Computed values

AgCuAs2S2 (space group Pmn21) | PBEsol | calculated VBM–CBM gap 0.00 eV
HfWO4 (space group Pc), ε_biax = -1.6% in the (010) plane | PET-MAD-S 1.6 (machine-learned potential) | mean atomic volume 10.8 Å³ per atom
cubic perovskite BaMoO3 | PBE | enthalpy of formation -2.42 eV atom⁻¹; vs observed: formation enthalpy -1227 kJ/mol (give or take 0.031, at 298 K, by bomb calorimetry and emf)
Ni4SiGe3 (space group Pm), +3.6% shear strain between [001] and [100] | PBE | density of electronic states g(E) within roughly 0.2 eV on either side of the Fermi level 0.286 states/eV per atom
AlGa3Sb4 (space group P-43m), +2.4% [111] uniaxial strain | PET-MAD-S 1.6+D3(BJ) (machine-learned potential) | energy difference ΔE with respect to the unstrained lattice 4.703 meV atom⁻¹ | uniaxial stress (+ tensile, − compressive) 2.167 GPa
alpha-NaVO3 (space group C2/c) | PBE+U | mean atomic volume 15.0 Å³ per atom; vs observed: NaVO3 (Cc): volume 13.74 Å³/atom (diffraction)
Y3Se4, two-dimensional crystal | PBEsol | density of electronic states g(E) within roughly 0.2 eV on either side of the Fermi level 0.265 states/eV per atom
TiMoN (space group R3m) | PBE | enthalpy of formation -0.78 eV atom⁻¹